compound, symmetry, case, functional, remark, ionization energy [eV], measured
(010) MgHg2Se3 surface, Imm2, "terminated by HgSe over MgSe, from the bulk band edges", HSE06 hybrid DFT, -, 6.34, -
BaCu2F8, C2, "(001) surface, ending in F over F, from the bulk band edges", HSE06 hybrid DFT, -, 10.91, -
MgZnSi2P4, I-4, "(101) surface, ending in half a plane of P over Mg, from the bulk band edges", r2SCAN meta-GGA, -, 4.96, -
(001) Li7Nb8O24 surface, P1, "terminated by O over O, O and 2 Nb, from the bulk band edges", HSE06 hybrid DFT, -, 8.19, -
(101) ordered InAs0.5P0.5 surface, I-42d, "terminated by a half-occupied layer of As over In, from the bulk band edges", HSE06 hybrid DFT, -, 4.93, -
(001) Th2N2Te surface, I4/mmm, "terminated by a half-occupied layer of Te over Th, from the bulk band edges", HSE06 hybrid DFT, -, 6.19, -
(100) Sr2PdIrO6 surface, C2/m, "terminated by Sr over O, from the bulk band edges", HSE06 hybrid DFT, "The ionisation energy lies outside the usual range, so it may be wrong", 2.36, -
(130) Bi3InS6 surface, Cmc21, "terminated by S over BiS, from the bulk band edges", HSE06 hybrid DFT, -, 6.11, -
(011) antipolar orthorhombic zirconium oxide surface, -, "terminated by Zr over 2 O, from the bulk band edges", HSE06 hybrid DFT, -, 7.23, -
(10-1) K3BS3 surface, P21/c, "terminated by K over KS, from the bulk band edges", r²SCAN+rVV10, -, 3.41, -
barium trimolybdate (BaMo3O10), P21/c, "(001) face, terminated by O over O and Ba, from the bulk band edges", HSE06 hybrid DFT, -, 7.79, -
Ba3Sb4, Fdd2, "(101) surface, ending in Sb over Sb and Ba, from the bulk band edges", HSE06 hybrid DFT, -, 3.88, -
SrGa2Sb2O7, R32, "(10-14) surface, ending in O over Ga, O and SbO, from the bulk band edges", r2SCAN meta-GGA, -, 6.18, -
(100) Sr6Y2Al4O15 surface, C2, "terminated by Sr over O, from the bulk band edges", r2SCAN meta-GGA, -, 2.94, -
(33-1) HgZn2Se3 surface, Cc, "terminated by HgZn2Se2 over Se, from the bulk band edges", r²SCAN+rVV10, -, 5.76, -
(21-1) La15GdO24 surface, C2, "terminated by 3 O over 3 O and 6 O, from the bulk band edges", r2SCAN meta-GGA, -, 5.33, -
(100) Sr2HfGeO6 surface, P4/mmm, "terminated by Sr2O2 over HfGeO4, from the bulk band edges", r2SCAN meta-GGA, -, 4.30, -
(001) NaLaTiO4 surface, P4/nmm, "terminated by Na over O, from the bulk band edges", r2SCAN meta-GGA, -, 5.15, -
(010) alpha-silver difluoride surface, -, "terminated by F over Ag, from the bulk band edges", r2SCAN meta-GGA, -, 7.83, -
(110) rocksalt calcium sulphide surface, -, "terminated by a half-occupied layer of CaS over CaS, from the bulk band edges", r2SCAN meta-GGA, -, 5.10, -
NiPS3, C2/m, "(011) surface, ending in S over S, NiP and S, from the bulk band edges", r²SCAN+rVV10, -, 6.21, NiPS3 (C2/m): ionisation energy 6.2 eV (UV photoelectron spectroscopy)
(01-12) delafossite silver ferrite surface, R-3m, "terminated by O over AgFe, from the bulk band edges", HSE06 hybrid DFT, -, 6.13, -
(001) orthorhombic strontium hafnate surface, Pnma, "terminated by 2 O over O, from the bulk band edges", HSE06 hybrid DFT, -, 7.11, -
(101) TiSn2O6 surface, P42/mnm, "terminated by O over SnO, from the bulk band edges", r2SCAN meta-GGA, -, 7.33, -
(100) Al2SeO6 surface, Pnnm, "terminated by 2 O over O, from the bulk band edges", r2SCAN meta-GGA, -, 8.47, -
(101) C12H10O2PbS2 surface, P21/c, "terminated by H over a half-occupied layer of H4C2O2, 2 C and H, from the bulk band edges", HSE06 hybrid DFT, -, 5.37, -
(100) Ba3P3N7 surface, P2/c, "terminated by a half-occupied layer of Ba over N, from the bulk band edges", HSE06 hybrid DFT, -, 3.16, -
zirconium triselenide (ZrSe3), Cmcm, "(130) face, terminated by Se over Se and ZrSe, from the bulk band edges", HSE06 hybrid DFT, -, 5.63, -
(110) Ag2Al2Te3S surface, C2, "terminated by S over Al, from the bulk band edges", r²SCAN+rVV10, -, 5.57, -
(101) MnAlSi surface, I4mm, "terminated by a half-occupied layer of Si over Mn, from the bulk band edges", HSE06 hybrid DFT, -, 5.04, -
(210) GaNb3O9 surface, Pmc21, "terminated by 2 O over O, from the bulk band edges", r2SCAN meta-GGA, -, 7.96, -
Cu2CdSiTeS3, Cm, "(111) surface, ending in Cu over S, from the bulk band edges", r2SCAN meta-GGA, -, 5.24, -